{"formula": "Cs2AuZn", "sg": "R3m", "xc": "rev-vdW-DF2", "volume per atom [Å³ per atom]": 46.1}
{"formula": "PbMg8Hg8Zn15Se32", "sg": "P-4", "xc": "HSEsol", "volume per atom [Å³ per atom]": 25.0}
{"formula": "K₂CuP₄O₁₂", "sg": "P2₁/c", "xc": "DFT (r2SCAN)", "volume per atom [Å³ per atom]": 15.9, "experimental value": "K2CuP4O12 (Cc): volume 13.70 Å³/atom (diffraction)"}
{"formula": "intermetallic ScCuIn₂", "sg": "I4/mmm", "xc": "DFT (r2SCAN)", "volume per atom [Å³ per atom]": 19.4}
{"formula": "intermetallic RuRh₂", "sg": "Amm2", "xc": "DFT (r2SCAN)", "volume per atom [Å³ per atom]": 13.6}
{"formula": "Bi₂OTe₂", "sg": "P4/nmm", "xc": "HSE06+D3", "volume per atom [Å³ per atom]": 26.6}
{"formula": "strontium nickel niobium oxide (Sr₂₃NiNb₄O₃₂)", "sg": "P1", "xc": "DFT (r2SCAN)", "volume per atom [Å³ per atom]": 17.2}
{"formula": "brownmillerite Sr₂In₂O₅", "sg": "Ima2", "xc": "DFT (r2SCAN)", "volume per atom [Å³ per atom]": 15.6, "experimental value": "volume 15.46 Å³/atom (diffraction)"}
{"formula": "Hf2CuSb3", "sg": "P-4m2", "xc": "DFT (r2SCAN)", "volume per atom [Å³ per atom]": 21.7, "experimental value": "volume 22.03 Å³/atom (diffraction)"}
{"formula": "ZrBeAsP", "sg": "Cc", "xc": "DFT (r2SCAN)", "volume per atom [Å³ per atom]": 17.8}
{"formula": "AuCu3-type NdPt₃", "xc": "DFT (PBEsol)", "volume per atom [Å³ per atom]": 17.7, "experimental value": "volume 16.72 Å³/atom (diffraction)"}
{"formula": "tin telluride (SnTe₂)", "sg": "P3̄m1", "xc": "optB88-vdW", "volume per atom [Å³ per atom]": 32.0}
{"formula": "lanthanum tantalum germanide (LaTa₂Ge₂)", "sg": "I4/mmm", "xc": "DFT (r2SCAN)", "volume per atom [Å³ per atom]": 20.7}
{"formula": "intermetallic LiPd₂Bi₂", "sg": "P6̄m2", "xc": "DFT (r2SCAN)", "volume per atom [Å³ per atom]": 19.9}
{"formula": "MnFe4Ga", "sg": "P3m1", "xc": "DFT (r2SCAN)", "volume per atom [Å³ per atom]": 12.0}
{"formula": "CaTeO3", "sg": "Pmmn", "xc": "HSE06+D3", "volume per atom [Å³ per atom]": 14.7, "experimental value": "CaTeO3 (P-1): volume 16.44 Å³/atom (250 K, diffraction)"}